* BSb [P-6m2, no. 187]: rev-vdW-DF2 volume 22.9 Å³/atom
* fluorite-type SnO2 [Fm-3m]: PW91 volume 11.2 Å³/atom; vs experiment: SnO2 (P42/mnm): volume = 11.92 Å³/atom (diffraction)
* Ag2CuIn [P3m1]: DFT-PBEsol volume 17.2 Å³/atom
* AlB7N8 [Fmm2, no. 42]: PBE+D3(BJ) volume 9.4 Å³/atom
* ZnSiSb2 [P3m1, no. 156]: DFT (LDA) volume 27.0 Å³/atom
* cubic SrNbO3: DFT-PBEsol volume 13.0 Å³/atom; vs experiment: SrNbO3 (Pnma): volume = 13.07 Å³/atom (diffraction)
* Al3P2As [Pmn21]: GFN1-xTB (tight binding) volume 21.5 Å³/atom
* B2 TiRu [Pm-3m, no. 221]: PW91 volume 14.6 Å³/atom; vs experiment: volume = 14.47 Å³/atom (diffraction)
* vacancy-ordered double perovskite Cs2PtCl6 [Fm-3m]: PET-OMat-S (machine-learned potential) volume 32.9 Å³/atom; vs experiment: volume = 29.41 Å³/atom (diffraction)
* Eu4Fe3B6 [R-3m, no. 166]: PBE+U volume 14.7 Å³/atom
* β-CuSe: MACE-MPA-0 (machine-learned potential) volume 20.3 Å³/atom; vs experiment: CuSe (P63/mmc): volume = 19.31 Å³/atom (diffraction)
* SnSi5C6 [Cm, no. 8], -0.75% uniaxial strain parallel to [001]: DFT-PBE volume 11.3 Å³/atom
* TiSi2 [Fm-3m, no. 225]: DFT-PBE volume 17.6 Å³/atom; vs experiment: TiSi2 (Fddd): volume = 14.14 Å³/atom (diffraction)
* GeSiO4 [P2_1/c, no. 14]: PET-MAD-S 1.6+D3(BJ) (machine-learned potential) volume 8.5 Å³/atom
* NbSiC2 [P3m1, no. 156], under biaxial strain of -1% in the (0001) plane: DFT-PBE volume 12.2 Å³/atom
* K2NaCl3 [I4/mmm, no. 139], under biaxial strain of -1% in the (001) plane: PET-MAD-S 1.6 (machine-learned potential) volume 27.8 Å³/atom
* PtSn3P2 [P1, no. 1]: DFT-PBEsol volume 22.6 Å³/atom
* NaCuS [P4/nmm, no. 129], under biaxial strain of +1% in the (001) plane: PET-MAD-S 1.6 (machine-learned potential) volume 16.8 Å³/atom
* Zr3TiO8 [Amm2, no. 38], -1.5% uniaxial strain parallel to [100]: rigid-ion Morse (force field) (remark: doubtful) volume 10.7 Å³/atom
* InGa2P3 [Imm2], -1% biaxial strain in the (001) plane: GFN1-xTB (tight binding) volume 23.2 Å³/atom
* BaTiS3 [P4mm, no. 99]: MACE-MPA-0 (machine-learned potential) volume 22.8 Å³/atom; vs experiment: BaTiS3 (P63/mmc): volume = 22.92 Å³/atom (diffraction)
* Sn3C [P3m1, no. 156]: DFT-PBEsol volume 22.9 Å³/atom
* BaSrZrSnO6 [P4_2/mmc, no. 131]: DFT-PBEsol volume 14.0 Å³/atom
* L1₂-ordered AgPt3, -1.5% uniaxial strain parallel to [001]: EAM (force field) volume 15.0 Å³/atom; vs experiment: unstrained AgPt3 (Pm-3m): volume = 14.83 Å³/atom (diffraction)
* V2NbN3 [P-6, no. 174], under biaxial strain of +1.5% in the (0001) plane: DFT (LDA) volume 9.9 Å³/atom
* Al4Se3Te3 [P2/m, no. 10]: DFT (LDA) volume 24.0 Å³/atom
* ErTaC2 [R-3m, no. 166]: SevenNet-0 (machine-learned potential) volume 13.1 Å³/atom
* W3MoO12 [Pmmm, no. 47], +1% uniaxial strain parallel to [100]: DFT-PBE volume 14.1 Å³/atom
* Au3In2 [P-3m1, no. 164], -1% uniaxial strain parallel to [11-20]: PET-OMat-S (machine-learned potential) volume 22.1 Å³/atom
* Nb2AsP [Cm], -4.5% uniaxial strain along [100]: PET-MAD-S 1.6 (machine-learned potential) volume 16.4 Å³/atom
* CaCeCuO4 [Aem2, no. 39], under biaxial strain of +0.5% in the (001) plane: MACE-MPA-0 (machine-learned potential) volume 13.1 Å³/atom
* 2H-MoTe2 [P63/mmc]: r2SCAN+rVV10 volume 25.8 Å³/atom; vs experiment: volume = 24.96 Å³/atom (diffraction)